{"formula": "CO₂", "sg": "P3₁21", "case": "Ga_C defect, 1 in 9", "xc": "DFT-PBEsol", "substitution energy [eV]": -0.89}
{"formula": "ordered ReW₀.₅Mo₀.₅O₆", "sg": "P4mm", "xc": "MACE-MPA-0 (machine-learned potential)", "isotropic shear modulus μ (Hill approximation) [GPa]": 89.45, "aggregate Young's modulus Y (VRH) [GPa]": 228.6, "elastic constant C11 [GPa]": 312.0, "elastic constant C12 [GPa]": 194.3, "elastic constant C13 [GPa]": 86.09, "elastic constant C33 [GPa]": 236.8}
{"formula": "AlY₂Si₂", "sg": "C2/m", "case": "Y_Al× defect, under +1.5% of biaxial strain in the (001) plane, 35-atom cell, from the pure elements", "xc": "MACE-MPA-0 (machine-learned potential)", "energy of formation [eV]": 1.06}
{"formula": "Rh₃ScB", "sg": "R3̄m", "case": "C_B defect, 1 in 7", "xc": "DFT-PBEsol", "a-axis lattice constant [Å]": 5.752, "unit-cell edge length c [Å]": 7.048, "average distance from the dopant site to its 6 nearest neighbors [Å]": 2.005, "relative variation of the volume per atom [%]": -0.261}
{"formula": "WGeSi(1 0 0) surface", "sg": "C2/m", "case": "4.1 Å film", "xc": "DFT-PBEsol", "surface energy [J/m²]": 2.04}
{"formula": "defect chalcopyrite Ga₂CdSe₄", "xc": "PET-OMAD-S+D3(BJ) (machine-learned potential)", "volume per atom [Å^3/atom]": 24.1, "experiment": "volume = 25.28 Å³/atom (diffraction)"}
{"formula": "SrSiN₂(0 1 0) surface", "sg": "P2₁/c", "case": "3.6 Å film", "xc": "DFT-PBEsol", "mean NN distance [Å]": 1.844, "film thickness (nucleus to nucleus) [Å]": 2.243, "minimum interatomic distance [Å]": 1.638}
{"formula": "InScLi₂O₄(1 0 0) surface", "sg": "I4̄m2", "case": "8.5 Å film", "xc": "DFT-r2SCAN", "calculated Eg^dir [eV]": 3.511}
{"formula": "SnNi₂Sc₂Te", "sg": "R3m", "case": "V_Sc× defect (site 1 of 2), 24-atom cell", "xc": "DFT-PBEsol", "mean outward displacement of first-shell atoms from the defect site [Å]": -0.020, "maximum displacement of a host atom from its unrelaxed position [Å]": 0.067}
{"formula": "α-GeTe", "sg": "R3m", "case": "(11-20) surface, 12.5 Å film", "xc": "HSE06@PBE", "E_vac − E_VBM [eV]": 4.79}
{"formula": "ordered Sn₀.₂₅Si₁.₂₅Ge₀.₅C", "sg": "P1", "case": "Siᵢ× defect, 24-atom cell", "xc": "DFT-PBEsol", "density of states N(E) averaged over approximately EF ± 0.4 eV [states/eV per atom]": 0.170}
{"formula": "ordered ZnSn₀.₅Si₀.₅N₂", "sg": "Pc", "xc": "HSE06@PBE", "calculated band gap [eV]": 2.65}
{"formula": "ordered In₀.₅Al₀.₅As₀.₅Sb₀.₅(112̄0) surface", "sg": "R3m", "case": "7.8 Å film", "xc": "r2SCAN+D4", "electron work function [eV]": 3.90}
{"formula": "AlAg", "sg": "P6̄m2", "case": "Alᵢ× defect, under +0.8% of biaxial strain in the (0001) plane, 36-atom cell, Ag-rich", "xc": "DFT (LDA)", "remark": "doubtful: it includes the strain energy of another functional's geometry", "energy of formation [eV]": 3.23}
{"formula": "InAl₂Sc₄YN₈", "sg": "Pm", "xc": "DFT-PBEsol", "average nearest-neighbor distance around In (CN = 6) [Å]": 2.306, "average nearest-neighbor distance around Al (CN = 6) [Å]": 2.152}
{"formula": "ordered Al₀.₂₅In₀.₇₅As₀.₂₅Sb₀.₇₅", "sg": "R3m", "xc": "DFT-PBE", "remark": "doubtful: it includes the strain energy of another functional's geometry", "heat of formation [eV per atom]": -0.14}
{"formula": "wurtzite CdS", "sg": "P63mc", "case": "(11-20) surface, 8.4 Å film", "xc": "PET-OMat-S+D3(BJ) (machine-learned potential)", "surface energy [J/m²]": 0.51}
{"formula": "CoNiSi4", "sg": "R-3m", "case": "neutral Co interstitial, 24-atom cell", "xc": "DFT-PBEsol", "maximum displacement of a host atom from its unrelaxed position [Å]": 0.084}
{"formula": "ordered Sr₀.₅Ca₀.₅SnO₃", "sg": "Fm3̄m", "xc": "DFT-PBE", "remark": "doubtful", "direction-averaged hole mass mh (harmonic mean) [mₑ]": 1.033}
{"formula": "NbAl", "sg": "P-6m2", "case": "(11-20) surface, 10.3 Å film", "xc": "rSCAN", "electron work function [eV]": 3.89}
{"formula": "CuPt-ordered InGaSb2", "sg": "R3m", "case": "(11-20) surface, 8.9 Å film", "xc": "DFT (LDA)", "calculated band gap [eV]": 0.61, "experiment": "bulk Ga0.5In0.5Sb (alloy, F-43m): band gap = 0.34 eV"}
{"formula": "tetragonal gamma-AlLiO₂(0 0 1) surface", "case": "14.1 Å film", "xc": "DFT-HSE06", "calculated Eg^dir [eV]": 5.538}
{"formula": "SnGeO4", "sg": "Pmmm", "xc": "PBEsol+D3(BJ)", "volume per atom [Å^3/atom]": 11.0}
{"formula": "ordered Na₀.₅Li₀.₅TaO₃", "sg": "R3", "case": "V_Li× defect, 40-atom cell, from the pure elements", "xc": "MACE-MPA-0 (machine-learned potential)", "energy of formation [eV]": 3.42}
{"formula": "ordered In₀.₅Ga₀.₅Se", "sg": "R3m", "case": "atomically thin sheet, 3 layers", "xc": "PBE+D3(BJ)", "remark": "doubtful", "electron affinity (EA) [eV]": 4.39}
{"formula": "VSnS3Se", "sg": "Cm", "case": "sheet, 1 layer", "xc": "DFT (LDA)", "net magnetic moment μ [μ_B/atom]": 0.14}
{"formula": "VHfO₄", "sg": "Cmmm", "xc": "DFT-PBE", "heat of formation [eV per atom]": -2.87}
{"formula": "ZrNbO₄", "sg": "P4/mmm", "xc": "DFT-r2SCAN", "remark": "doubtful", "density of states N(E) averaged over approximately EF ± 0.4 eV [states/eV per atom]": 0.547}
{"formula": "InSb(1 1 0) surface", "case": "14.1 Å film", "xc": "DFT-PBE", "electron affinity (EA) [eV]": 4.11, "experiment": "electron affinity = 4.59 eV (single crystal, (110) face, photoelectric threshold minus gap)"}
{"formula": "Zr₃CN₂(101̄0) surface", "sg": "P3̄m1", "case": "8.5 Å film", "xc": "DFT-PBEsol", "mean NN distance [Å]": 2.139, "film thickness (nucleus to nucleus) [Å]": 7.112, "minimum interatomic distance [Å]": 2.026}
{"formula": "Cu₄OS", "sg": "P4̄3m", "xc": "DFT-PBEsol", "direction-averaged hole mass mh (harmonic mean) [mₑ]": 0.327, "elastic constant C44 [GPa]": -1.81}
{"formula": "BeZn5O6", "sg": "P31m", "xc": "DFT-PBE", "mass density [g cm⁻³]": 5.286, "mean NN distance [Å]": 1.858, "a-axis lattice constant [Å]": 5.515, "unit-cell edge length c [Å]": 5.151, "average nearest-neighbor distance around Be (CN = 4) [Å]": 1.692, "average nearest-neighbor distance around Zn (CN = 4) [Å]": 2.003}